Computed values

When K2CdSiTe4 in I-42m is calculated with WC, the theoretical minimum direct band gap is 1.118 eV.
We ran HSE06 on Al4GeO4 in Cmc2_1 and found that its theoretical minimum direct band gap is 3.547 eV.
When BaPb5O6 in C2/m is calculated with HSE06, the theoretical minimum direct band gap is 1.774 eV and the mh* (harmonic average over directions) is 0.716 mₑ.
When α-germanium selenide in Pnma (+3% (001) biaxial strain, out-of-plane dimension fixed) is calculated with PBEsol0, the theoretical minimum direct band gap is 2.293 eV. As measured, unstrained GeSe (Pnma) has a smallest direct gap of 1.15 eV (single crystal, room-temperature absorption).
When In2GaAlN4 in Imm2 ((001) plane strained biaxially by -1%) is calculated with HSE06, the theoretical minimum direct band gap is 1.692 eV, the strain energy per atom is 1.707 meV per atom and the mean in-plane stress σ∥ (positive = tensile) is -1.985 GPa.
When GaAlAs2 in P-4m2 (strained +1.8% in shear between [100] and [001]) is calculated with GW (G₀W₀@PBE), the theoretical minimum direct band gap is 1.738 eV.
We ran LAK on TlAt (thallium astatide) in Fm-3m and found that its theoretical minimum direct band gap is 2.064 eV.
When cubic barium titanate in Pm-3m is calculated with OFR2, the theoretical minimum direct band gap is 2.025 eV. Experimentally, BaTiO3 (Pm-3m) has a band gap of 3.41 eV (thermal gap from high-temperature equilibrium conductivity (above 600 C), conductivity minimum vs PO2).
We ran DD-PBE0 on C8H8Br4 in P2_1/c (under 2 GPa) and found that its theoretical minimum direct band gap is 5.505 eV.
When HfH2Se2 in C2/m is calculated with HSE06+D3(BJ), the theoretical minimum direct band gap is 2.310 eV.
When LiAgPb2S3 in Cm is calculated with rMS-RPBEl, the theoretical minimum direct band gap is 1.208 eV.
We ran MN15 on ZnCd2HgS4 in I-42m and found that its theoretical minimum direct band gap is 3.103 eV and its median photon energy hν for optical transitions is 8.112 eV.
When C24H12B2N4S4 in P-1 is calculated with DD-r²SCANH (remark: doubtful: the k-mesh, or the interpolation on it, may be too coarse), the theoretical minimum direct band gap is 1.621 eV.
We ran HSE06 on Ta4Os2NiPdSn4 in I-4 and found that its theoretical minimum direct band gap is 1.271 eV and its mh* (harmonic average over directions) is 0.758 mₑ.
When InGaWO6 in P-31c (uniaxially strained by -1.5% along [0001], zero transverse strain) is calculated with HSE06, the theoretical minimum direct band gap is 4.307 eV, the strain energy per atom is 2.079 meV per atom and the tension-positive uniaxial stress is -3.423 GPa.
We ran HSE06 on rutile tin dioxide and found that its theoretical minimum direct band gap is 2.792 eV. When SnO2 (P42/mnm) is measured, the band gap is 3.6 eV (rutile, direct, low temperature).
When 1T-platinum disulfide (strained +4.5% in shear between [11-20] and [0001]) is calculated with DD-r²SCANH, the theoretical minimum direct band gap is 1.325 eV.
We ran DSH on C13H12N2O2 in P-1 (at 2 GPa) and found that its theoretical minimum direct band gap is 4.968 eV.
We ran TASK on In2Al3PAs4 in Imm2 and found that its theoretical minimum direct band gap is 2.280 eV.
We ran r2SCAN on Pb2AlTaO6 in Fm-3m and found that its theoretical minimum direct band gap is 3.216 eV.
We ran LDA (VWN) on Sr3CdO4 in Pm-3m and found that its theoretical minimum direct band gap is 0.549 eV.
We ran CAM-B3LYP on Rb6O2ClBr in Cmmm and found that its theoretical minimum direct band gap is 4.661 eV.
We ran LDA on BaHfAs2O8 in P-3m1 (at the lattice parameters of BaHfP2O8) and found that its theoretical minimum direct band gap is 4.367 eV.
When Nb3VSe10 in Pm ((001) plane strained biaxially by +2%) is calculated with HSE06+D3(BJ), the theoretical minimum direct band gap is 0.478 eV.
When C14H4Se12 in P-1 is calculated with HSE06+D3(BJ), the theoretical minimum direct band gap is 1.791 eV.
When BaLu2O4 in Fd-3m is calculated with HSE06, the theoretical minimum direct band gap is 4.934 eV.
When In4GaB2P7 in Imm2 (at the lattice parameters of In4GaB2As7) is calculated with HSE06, the theoretical minimum direct band gap is 1.017 eV.
We ran LDA on CH3SiNO in Pnma ((001) plane strained biaxially by -1%) and found that its theoretical minimum direct band gap is 5.434 eV.
When C6H4BCl3N2Te in C2/m (at the lattice parameters of C6H4BCl3N2Se) is calculated with r²SCAN+D3(BJ)+SOC, the theoretical minimum direct band gap is 1.448 eV.
When Sn4Se3SC4N4F4 in Pm ((001) plane strained biaxially by -1.5%) is calculated with B3PW91, the theoretical minimum direct band gap is 4.050 eV.
We ran HSE06 on RbPtO6I in P312 and found that its theoretical minimum direct band gap is 3.672 eV.
When ScSF in P63/mmc is calculated with HSE12, the theoretical minimum direct band gap is 2.906 eV.